DFT (PBEsol) run on trigonal AlN₃Y₂ (P3̄m1), on the lattice of Sc2AlN3 finished: calculated band gap = 0.0 eV
HISS+SOC run on triclinic AgLiMgSe₃SiTe (P1) finished: calculated band gap = 2.6 eV
hybrid DFT (HSE06) run on cubic La₆LuO₂Sc (Fm3̄m), +0.5% biaxial strain in the (001) plane finished: calculated band gap = 0.0 eV
r2SCAN0 run on monoclinic Cs₄F₅Rb (C2/m) finished: calculated band gap = 8.5 eV
DD-RSH-CAM run on cubic Ca₃O₅Si (P4̄3m) finished: calculated band gap = 6.7 eV
r2SCAN+D3(BJ) run on trigonal AlPSSi (P3m1) finished: calculated band gap = 1.2 eV
hybrid DFT (HSE06) run on rhombohedral CdHg₃MgS₅ (R3m), -4.5% biaxial strain in the (10-10) plane, other dimensions held finished: calculated band gap = 1.2 eV
M06-SX run on rhombohedral PSi (R3m), +1% uniaxial strain along [1-100] finished: calculated band gap = 0.7 eV [lab value: unstrained PSi (Cmc21): band gap 1.71 eV]
hybrid DFT (HSE06) run on trigonal AlInN₃Sc (P3̄m1) finished: calculated band gap = 2.1 eV
revPBE0 run on rhombohedral GeLu₂MgO₆ (R3) finished: calculated band gap = 6.8 eV
HISS run on tetragonal Ca₂La₄PdPt₅ (I4/mmm) finished: calculated band gap = 0.0 eV
hybrid DFT (HSE06) run on Li2MgTiSe4 (I-4) finished: calculated band gap = 2.9 eV
hybrid DFT (HSE06) run on tetragonal CsKSe (P4₂/mmc) finished: calculated band gap = 2.4 eV
hybrid DFT (HSE06) run on orthorhombic AsCa₂LiNaP (Pmm2), 1 + 1 superlattice finished: calculated band gap = 2.4 eV
DFT (LDA) run on tetragonal Al₆CaPd (P4/mmm) finished: calculated band gap = 0.0 eV
hybrid DFT (HSE06) run on MnFeAl2 (Fm-3m) finished: calculated band gap = 0.0 eV
hybrid DFT (HSE06) run on trigonal C₄Si₂TiW (P3m1) finished: calculated band gap = 0.0 eV
hybrid DFT (HSE06) run on orthorhombic Al₂CV₆ (Immm) finished: calculated band gap = 0.0 eV
HISS run on Ca4MgTe5 (Immm), +2% biaxial strain in the (001) plane finished: calculated band gap = 2.7 eV
BLYP run on rhombohedral Mo₂VZr₂ (R3̄m), on the lattice of Ti2VMo2 finished: calculated band gap = 0.0 eV
HISS run on rhombohedral Br₂CsK (R3̄m), at 3 GPa finished: calculated band gap = 6.4 eV
DFT (LDA) run on tetragonal AsAu₃Te₄ (I4̄2m), +2.25% biaxial strain in the (001) plane, other dimensions held finished: calculated band gap = 0.0 eV
SCAN run on monoclinic HfMg₂N₄Ta (P2/m) finished: calculated band gap = 0.0 eV
hybrid DFT (HSE06) run on tetragonal CuSe₂Tl (I4̄2d) finished: calculated band gap = 0.0 eV
hybrid DFT (HSE06) run on orthorhombic Ga₃IrLa (Fmm2) finished: calculated band gap = 0.0 eV
hybrid DFT (HSE06) run on monoclinic BiF₈HgSb (Cm) finished: calculated band gap = 4.2 eV
hybrid DFT (HSE06) run on NaPSe3 (C2/m) finished: calculated band gap = 2.1 eV
hybrid DFT (HSE06) run on tetragonal Ni₂P₂Zr (I4/mmm) finished: calculated band gap = 0.0 eV
vdW-DF-C09 run on Rb3ZnF6 (P-1), on the lattice of K3ZnF6 finished: calculated band gap = 0.0 eV
DFT (LDA) run on InSbTe3 (Cm) finished: calculated band gap = 0.0 eV
MS2 run on cubic AuGaTi (F4̄3m), -1.2% biaxial strain in the (001) plane finished: calculated band gap = 0.6 eV
HSE06@PBE run on tetragonal Al₂GaN₃ (I4̄m2), -3% biaxial strain in the (001) plane finished: calculated band gap = 4.3 eV [lab value: Al2GaN3 (alloy, P63mc): band gap 4.87 eV (film, optical transmittance and reflectance)]